Calculated properties

Crystal, Symmetry, Case, measured, Functional, Remark, Result
La22EuThCu24Bi32, I-4, -, -, r2SCAN+rVV10, the magnetic order is undecided, largest atomic moment 6.81 μB; magnetisation 0.04 T; lead of parallel spins over the best other order 0.0 meV per magnetic atom
Ni3Pd, "P4/nmm, #129", -, "Ni0.75Pd0.25 (alloy, Fm-3m): saturation moment per atom 0.59 μB", r2SCAN, -, net magnetic moment 0.62 μB per atom
CdZnTe2, I-42d, (100) surface, -, r2SCAN+rVV10, -, surface energy 0.50 J/m²
CdZnSb2, "P2_12_12_1, #19", -, -, HSE06, -, theoretical least direct gap 0.75 eV; theoretical band gap with spin-orbit coupling 0.42 eV
Ta3TeBr7, "P3m1, #156", -, -, vdW-DF3-opt2, -, density 6.90 g/cm³; energy above competing phases -10 meV/atom
AgHgVO4, "C2/c, #15", "gap: HSE06, wavelength: 352, thickness: 500", -, "r2SCAN with independent particles and HSE06's gap, at long wavelengths", -, long-wave refractive index by independent particles 2.20; long-wave birefringence by independent particles 0.148
BiZn6InSn4O6, "Pm, #6", (100) face, -, r2SCAN, "on the ZnO side of (100), O next to Zn, H to O", barrier to splitting adsorbed H2O in r2SCAN 0.29 eV; transition-state energy for splitting H2O in r2SCAN -0.88 eV; energy of H2O's fragments side by side in r2SCAN -1.16 eV
CaHf2GeO7, Cmcm, -, -, HSE06, -, theoretical band gap 6.13 eV
Cr5O12, "Pbcn, #60", "(100) face, on: anion", -, r2SCAN+U, -, adsorption energy of H on an anion -0.99 eV
ScNi4P3, "P4/mmm, #123", -, -, r2SCAN, -, net magnetic moment 0.00 μB per atom
MnZn5In11AlSn6Sb24, P1, -, -, r2SCAN+rVV10, -, lead of parallel spins over the best other order -3 meV per magnetic atom
SrCa4O4(O2), "I4/mmm, #139", (112) face, -, r2SCAN, -, surface energy 0.76 J/m²
Mg3Hf5O13, "P1, #1", -, -, r2SCAN, -, density 7.75 g/cm³; energy above competing phases 77 meV/atom; cohesive energy 7.01 eV/atom
ZnReO3F3, Pmn21, (010) surface, -, r2SCAN+rVV10, -, semilocal ionisation energy 8.96 eV; semilocal electron affinity 5.40 eV
Ca2Au14In5, "R3, #146", -, -, r2SCAN, -, net magnetic moment 0.00 μB per atom
Ti2CS2, "P-3m1, #164", "(0001) face, slab: large", -, the study of adsorption in BEEF-vdW (on RPBE's structures), -, spread of the adsorption energy of H over BEEF-vdW's ensemble 0.11 eV
Ge2TaNb3Te8, "P1, #1", -, -, r2SCAN+rVV10, -, volume 26.4 Å³ per atom
beta-thallium indium sulfide, -, carriers: holes, -, HSE06, -, "hole mass in HSE06, in the lightest direction 0.22 mₑ; hole mass in HSE06, in the heaviest direction 0.78 mₑ; assured density-of-states mass of the holes in HSE06 0.47 mₑ; complexity factor of the holes in HSE06 1.2; assured complexity factor of the holes in HSE06 1.2; least vertical distance from the holes' band to the next, near its edge, in HSE06 0.56 eV"
CsCu6O8, Pmmm, -, -, r2SCAN, the magnetic order is undecided, net magnetic moment 0.00 μB per atom
RhZnAl2, "Cmme, #67", (011) face, -, r2SCAN, -, surface energy 0.98 J/m²
Cd2Zn4(NH2)3F9, Pmn21, (301) surface, -, r2SCAN, -, surface energy 0.30 J/m²
digallium tritelluride, "Cc, #9", -, Ga2Te3 (F-43m): band gap 1.3 eV, HSE06, -, theoretical band gap 1.37 eV
delta′-niobium mononitride, -, -, "NbN (hexagonal epsilon-NbN, P63/mmc): shear modulus 200.5 GPa (ceramic, 300 K, ultrasonic interferometry); NbN (ε, hexagonal, P63/mmc): Young's modulus 483.4 GPa", r2SCAN, -, shear modulus 212 GPa; Young's modulus 525 GPa
Ho3Er3Ta4B20, "Cmmm, #65", (512) face, -, r2SCAN+rVV10, -, work function 3.78 eV